compound  symmetry  case  method  result  expt.
cubic perovskite rubidium trifluorozincate  Pm$\bar{3}$m, #221  -  DFT (PBEsol)  ρ 4.990 g/cm^3; mean nearest-neighbour distance 2.222 angstrom; unit cell dimension a 4.105 angstrom; avg. NN distance at the Rb site (12 neighbors) 2.902 angstrom  a = 4.11 Å (cubic perovskite, low-temperature phase)
HgZnP  F$\bar{4}$3m, #216  -  DFT (r2SCAN)  ρ 7.963 g/cm^3; mean nearest-neighbour distance 2.719 angstrom; unit cell dimension a 6.280 angstrom; avg. NN distance at the Hg site (4 neighbors) 2.719 angstrom  -
Pt$_{2}$Si$_{3}$  P$\bar{3}$m1, #164  -  DFT (PBEsol)  ρ 9.970 g/cm^3; mean nearest-neighbour distance 2.469 angstrom; unit cell dimension a 3.969 angstrom; c-axis length 5.792 angstrom; mean first-shell distance ⟨R⟩ for the Si site 2.761 angstrom  -
TiCuAl$_{2}$  P3m1, #156  -  DFT (PBEsol)  ρ 4.617 g/cm^3; mean nearest-neighbour distance 2.658 angstrom; unit cell dimension a 2.801 angstrom; c-axis length 8.754 angstrom; avg. NN distance at the Cu site (12 neighbors) 2.719 angstrom  -
NaTl-type lithium aluminide  -  uniaxial [110] strain of -1%  DFT (PBEsol)  ρ 1.795 g/cm^3; mean nearest-neighbour distance 2.725 angstrom; shortest center-to-vertex distance in the Al coordination polyhedron 2.726 angstrom; distance from aluminum to the furthest atom in its first coordination sphere 2.738 angstrom; strain averaged over the two transverse directions 0.241 %  unstrained LiAl (δ, cubic, Fd-3m): density = 1.725 g/cm³
zircon-type scandium(III) phosphate  I4$_{1}$/amd, #141  -  DFT (PBEsol)  ρ 3.703 g/cm^3; mean nearest-neighbour distance 1.646 angstrom; unit cell dimension a 6.585 angstrom; c-axis length 5.787 angstrom; average distance between Sc and its 8 nearest neighbours 2.201 angstrom  density = 3.71 g/cm³ (pretulite, calculated from X-ray cell), a = 6.574, c = 5.791 Å (diffraction)
rock-salt zinc monosulfide  -  -  DFT (PBEsol)  ρ 5.113 g/cm^3; mean nearest-neighbour distance 2.510 angstrom; unit cell dimension a 5.021 angstrom; minimum pair distance r$_{min}$ around Zn sites 2.510 angstrom  ZnS (wurtzite, P63mc): density = 4.087 g/cm³ (298 K, artificial, 0.15% Fe total impurity)
WRu$_{2}$Ag  Fm$\bar{3}$m, #225  -  DFT (PBEsol)  ρ 13.98 g/cm^3; mean nearest-neighbour distance 2.670 angstrom; unit cell dimension a 6.167 angstrom; avg. NN distance at the Ag site (8 neighbors) 2.670 angstrom  -
NaCl-type hafnium(IV) carbide  -  -  DFT (PBEsol)  ρ 12.94 g/cm^3; mean nearest-neighbour distance 2.303 angstrom; unit cell dimension a 4.607 angstrom; avg. NN distance at the Hf site (6 neighbors) 2.303 angstrom  density = 12.6 g/cm³ (298 K), a = 4.641 Å
Mg$_{8}$Si$_{3}$Ge  Pm$\bar{3}$m, #221  -  DFT (PBEsol)  ρ 2.298 g/cm^3; mean nearest-neighbour distance 2.740 angstrom; unit cell dimension a 6.332 angstrom; average distance between Si and its 8 nearest neighbours 2.740 angstrom; average distance between Ge and its 8 nearest neighbours 2.749 angstrom  -
Al4Sb3P  P-43m  -  DFT (PBEsol)  ρ 3.922 g/cm^3; mean nearest-neighbour distance 2.514 angstrom; unit cell dimension a 5.976 angstrom; average distance between Sb and its 4 nearest neighbours 2.642 angstrom; average distance between P and its 4 nearest neighbours 2.437 angstrom  -
TaWMoP$_{3}$  P3m1, #156  -  DFT (PBEsol)  ρ 10.50 g/cm^3; mean nearest-neighbour distance 2.456 angstrom; unit cell dimension a 3.229 angstrom; c-axis length 9.693 angstrom; avg. NN distance at the W site (6 neighbors) 2.451 angstrom  -
Hg  P6/mmm  -  DFT (PBEsol)  ρ 13.72 g/cm^3; mean nearest-neighbour distance 3.038 angstrom; unit cell dimension a 5.224 angstrom; c-axis length 3.081 angstrom; mean first-shell distance ⟨R⟩ for the Hg site 3.274 angstrom  Hg (rhombohedral, R-3m): density = 14.24 g/cm³
CSi$_{5}$  I$\bar{4}$m2, #119  -  DFT (PBEsol)  ρ 2.579 g/cm^3; mean nearest-neighbour distance 2.160 angstrom; unit cell dimension a 3.569 angstrom; c-axis length 15.41 angstrom; avg. NN distance at the C site (4 neighbors) 2.035 angstrom  -
Zr2MoN  P63/mmc  -  DFT (r2SCAN)  ρ 7.604 g/cm^3; mean nearest-neighbour distance 2.446 angstrom; unit cell dimension a 3.175 angstrom; c-axis length 14.63 angstrom; avg. NN distance at the Mo site (12 neighbors) 3.058 angstrom  -
cubic Ca$_{3}$PCl$_{3}$  -  ε$_{biax}$ = -3% in the (001) plane  DFT (PBEsol)  ρ 2.533 g/cm^3; mean nearest-neighbour distance 2.728 angstrom; shortest center-to-vertex distance in the P coordination polyhedron 2.728 angstrom; distance from phosphorus to the furthest atom in its first coordination sphere 2.835 angstrom; strain perpendicular to the (001) plane 0.803 %  -
anatase-type tin(IV) oxide  I4$_{1}$/amd, #141  -  DFT (PBEsol)  ρ 6.065 g/cm^3; mean nearest-neighbour distance 2.064 angstrom; unit cell dimension a 4.014 angstrom; c-axis length 10.25 angstrom; minimum pair distance r$_{min}$ around Sn sites 2.064 angstrom  SnO2 (P42/mnm): density = 6.95 g/cm³ (298 K)
Li$_{2}$AlZn  F$\bar{4}$3m, #216  superlattice with a 1 + 1 repeat  DFT (PBEsol)  ρ 3.044 g/cm^3; mean nearest-neighbour distance 2.660 angstrom; unit cell dimension a 6.143 angstrom; average distance between Al and its 8 nearest neighbours 2.660 angstrom; average distance between Zn and its 8 nearest neighbours 2.660 angstrom  -
WSiC$_{2}$  R3m, #160  -  DFT (r2SCAN)  ρ 8.431 g/cm^3; mean nearest-neighbour distance 1.930 angstrom; unit cell dimension a 3.100 angstrom; c-axis length 16.75 angstrom; avg. NN distance at the W site (4 neighbors) 2.052 angstrom  -
wurtzite boron monophosphide  -  -  DFT (PBEsol)  ρ 3.004 g/cm^3; mean nearest-neighbour distance 1.952 angstrom; unit cell dimension a 3.180 angstrom; c-axis length 5.275 angstrom; minimum pair distance r$_{min}$ around B sites 1.952 angstrom  BP (cubic, F-43m): density = 2.97 g/cm³
BGa2AlN4  P-42m  -  DFT (PBEsol)  ρ 5.057 g/cm^3; mean nearest-neighbour distance 1.741 angstrom; unit cell dimension a 4.252 angstrom; c-axis length 4.236 angstrom; avg. NN distance at the B site (4 neighbors) 1.637 angstrom  -
GaIn$_{2}$  Fm$\bar{3}$m, #225  -  DFT (PBEsol)  ρ 6.632 g/cm^3; mean nearest-neighbour distance 2.898 angstrom; unit cell dimension a 6.693 angstrom; avg. NN distance at the Ga site (8 neighbors) 2.898 angstrom  -
pyrite-type osmium(IV) sulfide  Pa$\bar{3}$, #205  -  DFT (PBEsol)  ρ 9.637 g/cm^3; mean nearest-neighbour distance 2.279 angstrom; unit cell dimension a 5.597 angstrom; avg. NN distance at the Os site (6 neighbors) 2.337 angstrom  density = 9.47 g/cm³ (cubic), a = 5.63 Å (C2 (pyrite type), diffraction)
Al$_{4}$P$_{3}$N  P$\bar{4}$3m, #215  -  DFT (PBEsol)  ρ 2.570 g/cm^3; mean nearest-neighbour distance 2.121 angstrom; unit cell dimension a 5.178 angstrom; average distance between P and its 4 nearest neighbours 2.337 angstrom; average distance between N and its 4 nearest neighbours 1.992 angstrom  -